First-principles data

## trigonal BAlP₂ (space group P3m1)
PBEsol results
computed band gap: 0.29 eV

## cubic perovskite cesium cadmium chloride
r²SCAN results
volume: 29.1 Å³ per atom
experiment: volume = 28.12 Å³/atom (diffraction)

## B2 ScRu (space group Pm-3m)
r²SCAN results
density of states within about 0.2 eV of the Fermi level: 0.796 states/eV per atom
mean Fermi velocity: 5.887 10⁵ m/s
Drude plasma energy (mean over directions): 7.606 eV
resistivity times mean free path, ρλ (mean over directions): 6.510 10⁻¹⁶ Ω m²

## Mg3NF3 (space group Pm-3m), +2.4% biaxial strain in the (111) plane, other dimensions held
PET-OMAD-S (machine-learned potential) results
remark: without LO-TO splitting
highest zone-center phonon: 559 cm⁻¹

## Li2AuSn (space group F-43m), at 8 GPa
PBEsol results
volume: 15.1 Å³ per atom
experiment: Li2AuSn (F-43m) at ambient pressure: volume = 16.68 Å³/atom (diffraction)

## sulvanite Cu3NbS4 (space group P-43m)
PBEsol results
shear modulus (Hill average): 28.02 GPa
Young's modulus (Hill average): 69.85 GPa
elastic constant C11: 107.2 GPa
elastic constant C12: 15.26 GPa
elastic constant C44: 19.87 GPa

## MgGeN2 (space group R-3m)
PET-OMat-S (machine-learned potential) results
lowest optical phonon at the zone centre (negative if imaginary): 204.1 cm⁻¹
mean lattice thermal conductivity at 300 K: 16.54 W/(m K)
lattice thermal conductivity across the c axis at 300 K: 17.94 W/(m K)
lattice thermal conductivity along the c axis at 300 K: 13.73 W/(m K)
mean lattice thermal conductivity at 300 K with a single isotope of each element: 17.32 W/(m K)

## CsCl-type AuMg
r²SCAN results
volume: 17.5 Å³ per atom
experiment: volume = 17.31 Å³/atom (diffraction)

## trigonal Bi₂Mg₂Ca (space group P3̄m1), at a pressure of 2 GPa
LDA results
electron effective mass: 0.28 electron masses

## cubic boron arsenide, (111) plane strained biaxially by -1.6%
PBE results
computed band gap: 1.07 eV
experiment: unstrained BAs (zincblende, F-43m): band gap = 1.83 eV (single crystal, UV-Vis transmission)

## tetragonal Al₄AsP₃ (space group P4̄m2)
PBEsol results
static dielectric constant: 10.8

## body-centered tetragonal indium, at a pressure of 1 GPa
PBEsol results
resistivity from phonons at 300 K (in the basal plane): 6.639 μΩ cm
resistivity from phonons at 300 K (along c): 7.188 μΩ cm
electron-phonon coupling constant λ: 0.847
electrons' mean free path at 300 K: 10.43 nm
experiment: In (I4/mmm) at ambient pressure: resistivity = 8.33 μΩ cm (in the basal plane, 298 K), electron–phonon coupling constant = 0.81; In (tetragonal, I4/mmm) at ambient pressure: resistivity = 8 μΩ cm (single crystal, along c, 298 K)

## hexagonal lithium iodide (space group P6₃/mmc)
PBEsol results
energy relative to the rocksalt structure: -0.86 meV/atom

## 2H-copper aluminum oxide
PBE0 results
computed smallest direct gap: 4.653 eV

## AlPO4 (space group I-4)
AM05 results
remark: doubtful: it includes the strain energy of another functional's geometry
formation energy: -2.61 eV per atom
experiment: AlPO4 (phase not stated): formation enthalpy = -1733.8 kJ/mol (single crystal, 298 K)

## body-centered cubic rubidium, (001) plane strained biaxially by +1.6%
PBEsol results
remark: doubtful: the k-mesh, or the interpolation on it, may be too coarse
energy relative to the unstrained cell: -0.559 meV/atom
mean in-plane stress, positive in tension: -0.013 GPa